MoPd₆Al [P4/mmm]
functional: PBEsol
isotropic aggregate VS: 2.895 km s⁻¹
Debye temperature ΘD from the average sound velocity: 396.0 K

ordered In₀.₂₅Ga₀.₅Al₀.₂₅Sb [I4̄]
functional: PBEsol
remark: doubtful: the gap is so narrow that the bands may be inverted
electron effective mass m*: 0.02 mₑ

TiTa₃ [P4/nmm], on the lattice of TiV3
functional: WC
DOS near EF (about ±0.2 eV): 1.272 states/eV per atom

Nb₂Ru₂CN₂ [Imm2]
functional: PBEsol
ΔHf: -0.3 eV atom⁻¹

SrMg₅ [P6/mmm]
functional: PBEsol
DOS near EF (about ±0.2 eV): 0.505 states/eV per atom
Drude plasma energy ħω_p averaged over directions: 4.902 eV
free-carrier plasma energy in the ab plane: 4.693 eV
c-axis Drude plasma frequency: 5.294 eV
direction-averaged ρλ: 14.54 10⁻¹⁶ Ω m²
bulk resistivity × MFP, basal plane: 15.69 10⁻¹⁶ Ω m²

Ba2SnSbO6 [Fm-3m]
functional: r²SCAN
average volume per atom: 15 Å3/atom

TiNbP₂ [P3̄m1]
functional: HSE06
computed band-gap energy: 0.0 eV

HfAgGa₂ [P4/mmm]
functional: LDA
remark: doubtful
average electron speed at the Fermi level: 7.100 10⁵ m/s

SnGe₄Si [Imm2], at 3 GPa
functional: optB88-vdW
remark: without LO-TO splitting
ω_max(Γ): 367 cm-1

PbCd3S4 [Cm], +3% biaxial strain in the (100) plane, other dimensions held
functional: MACE-MPA-0 (machine-learned potential)
remark: without LO-TO splitting
ω_max(Γ): 259 cm-1

LuCuO₂ [R3̄m]
functional: PBEsol
G_VRH: 37.88 GPa
E_VRH: 103.9 GPa
C11: 197.0 GPa
C12: 68.11 GPa
C13: 103.1 GPa

β-W, +0.75% biaxial strain in the (001) plane
functional: HSE06
average volume per atom: 16 Å3/atom
measured: unstrained W (Pm-3n): volume = 16.42 Å³/atom (diffraction)

full-Heusler Ba₂AuSb, +4.5% biaxial strain in the (001) plane
functional: TM
strain energy: 30.77 meV per atom
average in-plane stress (tensile positive): 3.157 GPa

Li₃CeBi₂ [P3̄m1], -1.5% biaxial strain in the (10-10) plane
functional: PBEsol
magnetic moment per atom: 0.2 μ_B/atom

ordered In₀.₄Ga₀.₆N [Imm2]
functional: PBEsol
crystallographic density Dx: 6.553 g/cc
average nearest-neighbour interatomic distance: 1.982 Å
unit cell dimension a: 3.303 Å
lattice parameter b: 16.74 Å
lattice parameter c: 4.664 Å
mean In-site bond distance (CN = 4): 2.134 Å

PdFeOTe [P4/nmm], at 4.5 GPa
functional: HSE06
DOS near EF (about ±0.2 eV): 0.315 states/eV per atom
spin polarisation of the electronic states near the Fermi level: 2.30 %
largest on-site spin moment: 3.693 μ_B

CaScPt2Al [I-4m2]
functional: PBEsol
DOS near EF (about ±0.2 eV): 0.543 states/eV per atom
G_VRH: 26.70 GPa
E_VRH: 73.75 GPa
C11: 119.0 GPa
C12: 89.61 GPa
C13: 87.28 GPa

AlVO4 [P2/c]
functional: r²SCAN
static εr: 32

MoCo [P4/mmm], -1% biaxial strain in the (001) plane
functional: r²SCAN
average volume per atom: 13 Å3/atom

ScZr4Al [Cmmm]
functional: HSE06
ΔHf: -0.1 eV atom⁻¹

Z-phase NbCrN, +1% uniaxial strain along [001]
functional: MACE-MPA-0 (machine-learned potential)
remark: without LO-TO splitting
ω_max(Γ): 529 cm-1

Mo₂Cr₃Fe [R3̄m], at 4 GPa
functional: LDA
average volume per atom: 12 Å3/atom

LaPt₂Al₂B [P4/mmm]
functional: vdW-DF
ΔHf: -0.7 eV atom⁻¹

BaGaN [P4/nmm]
functional: vdW-DF3-opt2
ΔHf: -0.6 eV atom⁻¹